First-principles data

r2SCAN meta-GGA run on triclinic NaHg₁₁Zn₅RuO₁₈ in P1, no. 1 (remark: the magnetic order is undecided) finished: largest atomic moment = 0.41 μB, magnetisation = 0.02 T, lead of parallel spins over the best other order = 0.0 meV per magnetic atom
r2SCAN+rVV10 run on hexagonal perovskite barium nickelate finished: mean surface energy of the equilibrium shape = 1.11 J/m², share of the equilibrium shape on its main form of face = 66 %, flatness of the equilibrium shape = 1, elongation of the equilibrium shape = 2.24, sphericity of the equilibrium shape = 0.87, formation energy of a 5 nm particle = -1.901 eV per atom
r2SCAN+rVV10 run on orthorhombic trinickel boride (Ni₃B) in Pnma, no. 62 finished: net magnetic moment = 0.0 μB per atom
r2SCAN+rVV10 run on trigonal In₆AsP₅ in P3m1, no. 156 finished: theoretical band gap = 0.8 eV
r2SCAN+rVV10, averaged at 300 K run on alpha-PbO2-type GeO2 in Pbcn finished: mean hole mass = 2.25 mₑ
r2SCAN meta-GGA run on rhombohedral Mn₂Co₈Ru₁₀B(0001) surface in R-3m, no. 166 finished: surface energy = 2.4 J/m²
r2SCAN+rVV10 run on monoclinic Bi₂In₃O₄F₇ in P2/c, no. 13 finished: formation energy = -2.3 eV per atom
an optimally tuned hybrid with spin-orbit coupling run on tetragonal Ga₄AlN₅ in I-4m2, no. 119 finished: theoretical band gap = 3.9 eV [experiment: Al0.2Ga0.8N (alloy, wurtzite, P63mc): band gap = 3.88 eV (film, 295 K, optical transmission)]
r2SCAN meta-GGA run on trigonal Rb₃Bi₂ScO₆ in P-3m1, no. 164 finished: mean surface energy of the equilibrium shape = 0.38 J/m², share of the equilibrium shape on its main form of face = 28 %, flatness of the equilibrium shape = 2.06, elongation of the equilibrium shape = 1, sphericity of the equilibrium shape = 0.86, formation energy of a 5 nm particle = -1.854 eV per atom
DFT (PBEsol) run on Li2Hf3N4 in R-3m, (0001) surface finished: surface energy = 0.4 J/m²
r2SCAN meta-GGA run on tetragonal NaSr₃CrRu₂ReO₁₆ in P-4m2, no. 115 finished: net magnetic moment = 0.0 μB per atom
r2SCAN meta-GGA run on rhombohedral Sr₃BeO₄ in R-3c, no. 167 finished: density = 4.79 g/cm³, energy above competing phases = 5 meV/atom, cohesive energy = 5.54 eV/atom
r2SCAN+rVV10 run on tetragonal CuInSiS₄ in I-4, no. 82 finished: volume = 21 Å³ per atom
r2SCAN meta-GGA run on tetragonal NaIn₇As₆Te₂(001) surface in P-4m2, no. 115 finished: surface energy = 0.3 J/m²
r2SCANh run on rhombohedral CdGa₂₄PbAs₂₆ in R3, no. 146 finished: density = 5.46 g/cm³, energy above competing phases = 19 meV/atom
r2SCAN meta-GGA run on rhombohedral Zr₃Ir₄(3-2-12) surface in R-3, no. 148 finished: work function = 4.2 eV